First-principles data

- 1T-Te$_{2}$V in No. 164, spins alternating (10-11) planes: HSE06+D3(BJ) computed energy gap 0.00 eV
- Sn in No. 63, +3% biaxial strain in the (001) plane, other dimensions held: r2SCAN (remark: doubtful: the gap is so narrow that the bands may be crossed or inverted) computed energy gap 0.06 eV; vs measured: unstrained Sn (α (gray tin), Fd-3m): band gap 0.0 eV (zero-gap)
- CoFeNi$_{4}$Pt$_{2}$ in No. 115: PBEsol computed energy gap 0.00 eV
- Al$_{2}$LaLi$_{3}$ in No. 191, +1% uniaxial strain along [11-20]: HSE06 computed energy gap 0.00 eV
- GaInPSb in No. 47: WC computed energy gap 0.00 eV
- LaLu$_{5}$N$_{6}$ in No. 12: HSE06 (remark: doubtful) computed energy gap 1.00 eV
- CoNi$_{4}$ in No. 87, +4.5% shear strain between [110] and [001]: LDA computed energy gap 0.00 eV
- NO$_{3}$Sr$_{2}$Ta in No. 71, +1.5% biaxial strain in the (001) plane: PBEsol computed energy gap 0.63 eV
- NbTa$_{6}$W$_{5}$ in No. 71, -1% biaxial strain in the (001) plane: HSE06 computed energy gap 0.00 eV
- AlB2N2As in Fmm2: DD-PBE0 computed energy gap 1.62 eV
- MoTiV$_{2}$ in No. 71: PBEsol computed energy gap 0.00 eV
- LaLi$_{2}$Ni in No. 63: HSE06 computed energy gap 0.00 eV
- AsS in No. 15, at 3 GPa: evGW0@r2SCAN computed energy gap 1.74 eV; vs measured: AsS (P21/c) at ambient pressure: band gap 2.4 eV (single crystal, photoconductivity threshold)
- P$_{4}$Se$_{8}$Si in No. 216: PBEsol computed energy gap 0.17 eV
- AgGaMgTe$_{3}$ in No. 8: HSE06 computed energy gap 1.02 eV
- Co$_{8}$P$_{8}$Se$_{3}$Te$_{5}$ in No. 1, -3% biaxial strain in the (001) plane, other dimensions held: HSE06 computed energy gap 1.10 eV
- Ga$_{2}$SeTe in No. 186, +0.8% biaxial strain in the (0001) plane: HSE06@PBE computed energy gap 0.89 eV; vs measured: GaTe0.5Se0.5 (alloy, monoclinic, C2/m): band gap 1.8 eV (nanostructure, photoluminescence)
- OZn in No. 160, on the lattice of MgO: HSE06 computed energy gap 2.48 eV; vs measured: unstrained OZn (adamantine, P63mc): band gap 3.3 eV (300 K)
- InScN2 in P3m1: HSE06 computed energy gap 1.74 eV
- O$_{3}$SSi$_{2}$ in No. 5, C2 order with 54% unlike pairs: HSE06 computed energy gap 6.13 eV
- zinc-blende MgTe, -4.5% uniaxial strain along [111], other dimensions held: LDA computed energy gap 2.33 eV; vs measured: unstrained MgTe (zincblende, F-43m): band gap 3.4 eV (direct, low temperature)
- Co2AlGa2 in P-3m1, on the lattice of Co2AlSi2: PBEsol computed energy gap 0.00 eV
- Mn$_{2}$Pd$_{5}$Si in No. 55, on the lattice of Mn2Ni5Si: PBEsol computed energy gap 0.00 eV
- Co$_{2}$GaIr$_{2}$Mn$_{2}$Si in No. 115, +1.5% biaxial strain in the (001) plane: HISS computed energy gap 0.00 eV
- InBi in P42/mnm: HSE06 computed energy gap 0.00 eV
- C8H32B6CrO2 in P21/c, at 1.5 GPa: DD-PBE0 (remark: not the ground state; doubtful: the cells may be in different spin or electronic states, so their differences needn't come from the stated change) computed energy gap 5.35 eV
- Al$_{8}$Ge in No. 139: SCAN+rVV10 computed energy gap 0.00 eV
- FeMnNi$_{3}$ in No. 63, at 7.5 GPa: r2SCAN computed energy gap 0.00 eV
- In$_{2}$MgSe$_{2}$Te$_{2}$ in No. 5, -1.2% biaxial strain in the (001) plane: PBEsol computed energy gap 0.93 eV
- Mg2SnS4 in I-42m, +3.6% biaxial strain in the (100) plane, other dimensions held: TASK computed energy gap 3.76 eV; vs measured: unstrained Mg2SnS4 (orthorhombic, Pnma): band gap 2.05 eV (approximate)
- Mg$_{6}$PtRh$_{2}$ in No. 164, -2% biaxial strain in the (0001) plane: WC+SOC computed energy gap 0.00 eV
- Pt$_{5}$S$_{8}$Se$_{2}$ in No. 164, at 2 GPa: LDA computed energy gap 0.00 eV